{"formula": "hexagonal tungsten diselenide (WSe2)", "sg": "P-6m2", "xc": "r2SCAN+rVV10 shifted to the HSE06 gap", "refractive index in the long-wavelength limit": 3.38, "electronic contribution to the dielectric constant": 11.4, "n at 589 nm": 4.22, "double refraction at long wavelengths": 0.686, "Δn at 589 nm": 1.550, "threshold energy for direct absorption of 1 per micrometer [eV]": 1.96, "observed": "WSe2 (P63/mmc): refractive index = 4.5; WSe2 (layered, uniaxial, P63/mmc): size of the birefringence = 1.34 (at 1550 nm, optically negative, spectroscopic ellipsometry)"}
{"formula": "rhombohedral BiF6K2Tl", "sg": "R3", "xc": "r2SCAN shifted to the HSE06 gap with spin–orbit coupling", "refractive index in the long-wavelength limit": 1.64, "electronic contribution to the dielectric constant": 2.67, "n at 589 nm": 1.67, "double refraction at long wavelengths": 0.010, "Δn at 589 nm": 0.011, "Abbe number": 28}
{"formula": "Ca2Zr7O16", "sg": "R-3", "xc": "r2SCAN shifted to the HSE06 gap", "refractive index in the long-wavelength limit": 2.04, "electronic contribution to the dielectric constant": 4.17, "n at 589 nm": 2.08, "double refraction at long wavelengths": 0.037, "Δn at 589 nm": 0.041, "Abbe number": 41}
{"formula": "BiMgTaO5", "sg": "P21/c", "xc": "r2SCAN shifted to the HSE06 gap", "refractive index in the long-wavelength limit": 1.97, "electronic contribution to the dielectric constant": 3.89, "n at 589 nm": 2.02, "double refraction at long wavelengths": 0.037, "Δn at 589 nm": 0.040, "Abbe number": 31}